When the ordered Cd0.2Zn0.8Se (001) surface [I-4m2, no. 119] is calculated with r2SCAN+rVV10, the E_surf is 0.68 J/m2.
When Ba(BF4)2 (barium tetrafluoroborate) [C2/m, no. 12] is calculated with DFT (r2SCAN), the magnetization M is 0.00 μ_B/atom.
When the NaTlS3 (221) surface [Cmc21, no. 36] is calculated with r2SCAN+rVV10, the E_surf is 0.35 J/m2.
When Cd2As2O7 [C2/c] is calculated with derived from DFT (r2SCAN), the energy gap Eg of the r²SCAN calculation used as input to G₀W₀ is 2.58 eV.
We ran DFT (r2SCAN) on MoC (molybdenum monocarbide) [F-43m, no. 216] and found that its mass density is 7.00 g/cm3, its decomposition energy (negative if stable) is 581 meV/atom, its cohesive energy is 6.20 eV per atom and its D(EF) is 0.43 per eV per atom. Experimentally, MoC (phase not stated) has a density of 9.15 g/cm³ (calculated from X-ray cell).
When Ag2HgGeSe2S2 [C2, no. 5] is calculated with r2SCAN+rVV10, the mass density is 6.15 g/cm3, the decomposition energy (negative if stable) is 21 meV/atom and the cohesive energy is 3.09 eV per atom.
We ran r2SCAN+rVV10 on cryolite-type sodium hexafluoroindate and found that its formation energy from the elements is -2.99 eV per atom.
We ran DFT (r2SCAN) on the Sc5Co (100) surface [C2/m, no. 12] and found that its E_surf is 1.16 J/m2.
We ran DFT (r2SCAN) on LiBeP [P4/nmm, no. 129] and found that its bulk elastic modulus is 64 GPa.
When half-Heusler MgNiBi is calculated with DFT (r2SCAN), the bulk elastic modulus is 78 GPa.
When ScMo2O6 [P42/mnm, no. 136] (no spin) is calculated with DFT (r2SCAN), the modulus of rigidity (G) is 88.8 GPa and the Young's modulus is 237 GPa.
When SnVO4 [P-1] is calculated with r2SCAN+U, the bulk elastic modulus is 212 GPa.
When LiC5H3O4N2·H2O [P1, no. 1] is calculated with DFT (r2SCAN), the modulus of rigidity (G) is 11 GPa and the Young's modulus is 28 GPa.
We ran DFT (r2SCAN) on SrLaTe2 [P-3m1, no. 164] and found that its bulk elastic modulus is 45 GPa.
When BaMg2Bi2 [P-3m1, no. 164] is calculated with DFT (r2SCAN), the mass density is 5.85 g/cm3, the decomposition energy (negative if stable) is -100 meV/atom and the cohesive energy is 2.80 eV per atom. As measured, it has a density of 5.95 g/cm³ (Al2CaSi2 type, X-ray density).
We ran hybrid DFT (HSE06) on Ra3SrN2F2 [Cm, no. 8] and found that its calculated minimum direct band gap is 1.81 eV.
We ran r2SCAN+rVV10 on CaGeN [P4/nmm, no. 129] and found that its mass density is 4.47 g/cm3, its decomposition energy (negative if stable) is 22 meV/atom, its cohesive energy is 4.53 eV per atom and its D(EF) is 0.17 per eV per atom.
When ε-Ag3Sn [Pmmn] is calculated with DFT (r2SCAN), the modulus of rigidity (G) is 26 GPa and the Young's modulus is 72 GPa. In the lab, it shows a Young's modulus of 75 GPa (nanoindentation).
When the WIr2 (010) surface [Pnma, no. 62] is calculated with DFT (r2SCAN), the work function Φ is 5.21 eV.
We ran DFT (r2SCAN) on AlSiCN [Pmn21, no. 31] and found that its modulus of rigidity (G) is 160 GPa and its Young's modulus is 386 GPa.
When LuThSe2 [R-3m, no. 166] is calculated with DFT (r2SCAN), the bulk elastic modulus is 91 GPa.
When LiBaInBi2 [I-4m2, no. 119] is calculated with r2SCAN+rVV10, the formation energy from the elements is -0.72 eV per atom.
We ran hybrid DFT (HSE06) on MnNbOF5·4H2O [P21, no. 4] and found that its calculated minimum direct band gap is 3.41 eV.
We ran r2SCAN+rVV10 on Li2(NH3)8Te2 [P-1, no. 2] and found that its magnetization M is 0.00 μ_B/atom.
We ran DFT-PBEsol on C15 HfNi2 [Fd-3m] and found that its mass density is 12.32 g/cm3, its decomposition energy (negative if stable) is 33 meV/atom and its D(EF) is 0.65 per eV per atom.
We ran DFT (r2SCAN) on CoRh2Se4 [C2/m, no. 12] and found that its cell volume per atom is 18.6 Å3/atom.
We ran the RPA on formation and cohesion (on r2SCAN's orbitals) on Ca2IrGe2 [C2/m] and found that its E_coh (RPA) is 4.27 eV per atom and its random-phase-approximation (RPA) formation energy is -0.648 eV per atom.
We ran DFT (r2SCAN) on Tb4ZnSi3 [Pmm2, no. 25] and found that its bulk elastic modulus is 85 GPa.
We ran DFT (r2SCAN) on NdTb3Zn2 [P21/m, no. 11] and found that its cell volume per atom is 26.3 Å3/atom.
We ran hybrid DFT (HSE06) on Na2BeSe2 [Ibam, no. 72] and found that its calculated Eg is 3.80 eV.
We ran AFQMC on cohesion (against r2SCAN) on MgCdSi2P4 [I-4, no. 82] and found that its auxiliary-field quantum Monte Carlo correction to the cohesive energy is 0.07 eV per atom.
When the Bi16O25 (112) surface [I-42m, no. 121] is calculated with r2SCAN+rVV10 (remark: perhaps lowered by a distortion), the E_surf is 0.53 J/m2.